Q: What does DFT-PBEsol give for Ba2ZrSnO6 [No. 148]?
A: The average volume per atom is 14.3 Å3/atom.

Task: estimate the HSE12s result for ZrRh2Ag [No. 123].
Answer: average volume per atom 15.8 Å3/atom

Task: estimate the DFT (LDA) result for YTiB4 [Pmmm].
Answer: average volume per atom 9.9 Å3/atom

Task: estimate the PET-OMAD-S (machine-learned potential) result for TaMoRuPt [No. 47].
Answer: average volume per atom 15.1 Å3/atom

Task: estimate the Stillinger-Weber (force field) result for CdHgS2 [No. 160] (P = 4.5 GPa).
Answer: average volume per atom 23.5 Å3/atom

Task: estimate the GFN1-xTB (tight binding) result for Si4Ge3C [P-43m].
Answer: average volume per atom 19.5 Å3/atom

Task: estimate the DFT (r2SCAN) result for NiAgBi2 [No. 164].
Answer: average volume per atom 22.6 Å3/atom

Task: estimate the r²SCAN+D3(BJ)-ATM result for Be3CdZn2Te6 [No. 156].
Answer: average volume per atom 26.2 Å3/atom

Q: What does MACE-MPA-0 (machine-learned potential) give for MnFePdGa [No. 216]?
A: The average volume per atom is 13.6 Å3/atom.

Q: What does PET-OMAD-S (machine-learned potential) give for LiZnInSe3 [No. 1]?
A: The average volume per atom is 24.6 Å3/atom.

Task: estimate the PET-OMAD-S (machine-learned potential) result for MgAgZn2Se4 [No. 121].
Answer: average volume per atom 23.9 Å3/atom

Task: estimate the DFT (r2SCAN) result for InAl3As4 [No. 38].
Answer: average volume per atom 24.2 Å3/atom

Task: estimate the DFT (LDA) result for MgNiPtZn [No. 216].
Answer: average volume per atom 13.1 Å3/atom

Q: What does DFT (r2SCAN) give for Si5C [Imm2] (at 1.5 GPa)?
A: The average volume per atom is 16.1 Å3/atom.

Q: What does hybrid DFT (HSE06) give for L21 MnCo2Sn (-3% [110] uniaxial strain) (remark: doubtful)?
A: The average volume per atom is 14.7 Å3/atom.
When unstrained MnCo2Sn (Fm-3m) is measured, the volume is 13.57 Å³/atom (diffraction).

Task: estimate the MACE-MPA-0 (machine-learned potential) result for CdAu2Al [P4/mmm] (remark: doubtful: it relaxed to a cell whose proportions differ from the given one's by over 8%).
Answer: average volume per atom 18.1 Å3/atom

Task: estimate the DFT (r2SCAN) result for Hf4AuC2P [No. 187].
Answer: average volume per atom 15.8 Å3/atom

Q: What does BEEF-vdW give for BiTeO [No. 139]?
A: The average volume per atom is 24.9 Å3/atom.

Q: What does DFT-PBEsol give for SrTaN2 [No. 166]?
A: The average volume per atom is 12.9 Å3/atom.

Q: What does SCAN+rVV10 give for orthorhombic lanthanum scandium oxide [No. 62] (biaxially strained by +0.8% in the (001) plane)?
A: The average volume per atom is 13.3 Å3/atom.
As measured, unstrained LaScO3 (Pnma) has a volume of 13.31 Å³/atom (diffraction).

Q: What does hybrid DFT (HSE06) give for C54 titanium digermanide (biaxially strained by -0.5% in the (001) plane)?
A: The average volume per atom is 15.6 Å3/atom.
When unstrained TiGe2 (Fddd) is measured, the volume is 15.97 Å³/atom (diffraction).

Task: estimate the EAM (force field) result for TiPdAu2 [No. 59].
Answer: average volume per atom 16.9 Å3/atom

Task: estimate the SOGGA result for VRuCo2 [No. 123].
Answer: average volume per atom 11.3 Å3/atom

Task: estimate the DFT-PBEsol result for NaBeP [No. 187].
Answer: average volume per atom 17.2 Å3/atom

Q: What does SG4 give for alpha-quartz germanium(IV) oxide [No. 152] (biaxially strained by -3% in the (0001) plane)?
A: The average volume per atom is 13.1 Å3/atom.
Experiment gives unstrained GeO2 (P3221) a volume of 13.53 Å³/atom (diffraction).

Task: estimate the HISS result for YNi4Sn [No. 65].
Answer: average volume per atom 14.9 Å3/atom

Q: What does CAM-B3LYP give for AuCuIn2Se4 [No. 82]?
A: The average volume per atom is 26.5 Å3/atom.

Task: estimate the HSEsol result for WTiSi2C4 [P3m1].
Answer: average volume per atom 11.4 Å3/atom

Q: What does PET-MAD-S 1.6 (machine-learned potential) give for anti-CdI2-type Ti2O [P-3m1]?
A: The average volume per atom is 12.2 Å3/atom.

Q: What does PBE0 give for LaInSe2 [P21]?
A: The average volume per atom is 28.0 Å3/atom.

Task: estimate the DFT-PBEsol result for Zr2MoC [P-6m2].
Answer: average volume per atom 16.3 Å3/atom

Task: estimate the DFT-PBEsol result for Fe3GaSn2 [No. 191].
Answer: average volume per atom 16.3 Å3/atom